Calculations on C2 N2 Nb1 Ta3 (P3m1, No. 156) with PBE yield a cell volume per atom of 13.7 Å³/atom.
With MEAM (force field), we obtain for NiPt (Pm-3m) (at 1.5 GPa) a cell volume per atom of 12.7 Å³/atom.
With LDA, we obtain for Ag5 F3 I2 (Immm, No. 71) a cell volume per atom of 17.9 Å³/atom.
Calculations on Co4 Nd8 O17 (C2, No. 5) with PBE+U yield a cell volume per atom of 12.9 Å³/atom.
With MACE-MPA-0 (machine-learned potential), we obtain for O5 Ta2 (Pmmn, No. 59) a cell volume per atom of 14.2 Å³/atom. When O5 Ta2 (Pmmm) is measured, the volume is 12.73 Å³/atom (diffraction).
With PBEsol, we obtain for Fe1 Pt3 (P4/mmm, No. 123) a cell volume per atom of 14.3 Å³/atom. Experiment gives Fe1 Pt3 (Pm-3m) a volume of 14.42 Å³/atom (diffraction).
Calculations on Mg3Ti2O7 (Cmc21) with rigid-ion Morse (force field) yield a cell volume per atom of 10.3 Å³/atom.
With PET-OMat-S (machine-learned potential), we obtain for La1 O3 Y1 (Cm, No. 8) (+2% biaxial strain parallel to (001)) a cell volume per atom of 15.9 Å³/atom.
With PBEsol, we obtain for Hf2N2S (P63/mmc) a cell volume per atom of 13.8 Å³/atom.
With PET-MAD-S 1.6 (machine-learned potential), we obtain for Au1 Mg3 (P63/mmc, No. 194) a cell volume per atom of 19.0 Å³/atom. Experimentally, it has a volume of 19.72 Å³/atom (diffraction).
Calculations on S1 Se1 W1 (P-3m1, No. 164) with r²SCAN+D3(BJ) yield a cell volume per atom of 19.2 Å³/atom.
Calculations on InGaN2 (Cm) (-1.5% biaxial strain in the (010) plane) with MACE-MPA-0 (machine-learned potential) yield a cell volume per atom of 13.5 Å³/atom.